Calculated properties

Formula	Symmetry	System	Functional	Remark	Result	experiment
LiHfPdAl	F-43m	-	PET-MAD-S 1.6+D3(BJ) (machine-learned potential)	-	shear modulus (Hill average) 64.08 GPa; Young's modulus (Hill average) 164.1 GPa; elastic constant C11 174.7 GPa; elastic constant C12 99.86 GPa; elastic constant C44 91.90 GPa; Poisson's ratio (Hill average) 0.281	-
SnNb2O6	C2/c	-2.4% uniaxial strain along [100]	hybrid DFT (HSE06)	-	calculated band gap 2.48 eV	unstrained SnNb2O6 (C2/c): band gap = 2.4 eV
Au3Al	P4/mmm	-	DFT (r2SCAN)	-	resistivity times mean free path, ρλ (along c) 8.608 10⁻¹⁶ Ω m²	-
Sn2SiS3Se3	P3m1	-	rVV10	-	volume 23.8 Å³/atom	-
CsRbK2Zn2O4	Amm2	-	DFT (r2SCAN)	-	highest zone-centre vibration of the computed cell 778.4 cm⁻¹; energy of mixing from RbKZnO2 and CsKZnO2 in the I4mm structure 3.445 meV/atom	-
Ni2CuGa	P4/mmm	+6.75% shear strain between [110] and [001]	PET-OMat-S (machine-learned potential)	-	energy relative to the unstrained cell 17.63 meV/atom; shear stress 7.175 GPa	-
GeSi3C3Sn	Cm	-	PBEsol on HSE06 bands+SOC	doubtful	hole mobility at 300 K (normal to the strained plane) 51.97 cm²/(V s)	-
HgGaSe2	R-3m	-	DFT (r2SCAN)	-	volume 21.9 Å³/atom	-
CaPbSO6	P312	-	DFT-PBEsol	-	static dielectric constant 15.8	-
Ca2NiSbO6	Fm-3m	-	DFT-PBEsol	doubtful: the average over energy may be far from the value at the Fermi level itself, and can even change the other way	density of states within about 0.4 eV of the Fermi level 0.164 states/eV per atom	-
Ti2CN	Pmmn	-	r2SCAN+SOC	-	calculated band gap 0.00 eV	-
Ca4Pt2FeNiN2	I4/mmm	+1.6% biaxial strain in the (001) plane	DFT (LDA)	-	magnetic moment 0.14 μB/atom	-
CaRhSn	P4/nmm	-	HISS	-	calculated band gap 0.00 eV	-
YTlSe2	P63/mmc	-	DFT-PBEsol	-	formation energy -1.37 eV/atom	-
ordered PtSe1.5Te0.5	P3m1	-	r2SCAN+rVV10	-	volume 21.9 Å³/atom	-
Tl2SBr2Cl4	I4/mmm	-	PET-OMAD-S (machine-learned potential)	-	bulk modulus 20 GPa	-